Simulation summary

r²SCAN predicts that Co3Be2Si (space group Immm) has a ΔEf of -0.4 eV/atom.
r²SCAN+rVV10 gives Br1 Mo1 Nb1 O5 (space group Cm, #8) a ΔEf of -2.2 eV/atom.
r²SCAN+D4 predicts that C4 N4 S1 (space group Cm, #8) has a ΔEf of 0.5 eV/atom.
r²SCAN+rVV10 predicts that Cl6 Fe1 Tl1 (space group R-3, #148) has a ΔEf of -1.0 eV/atom.
GGA-PBE gives TlLaSe2 (space group R-3m) a ΔEf of -1.5 eV/atom.
r²SCAN gives AgO (space group P42/m) a ΔEf of -0.1 eV/atom. As measured, AgO (P21/c) has a formation enthalpy of -12 kJ/mol (at 298 K).
r²SCAN gives Co4 Ga1 Ge1 Nb2 (space group P4/mmm, #123) a ΔEf of -0.3 eV/atom.
r²SCAN+U+rVV10 predicts that Br4 Cr1 Cs2 (space group Cmce, #64) has a ΔEf of -1.6 eV/atom.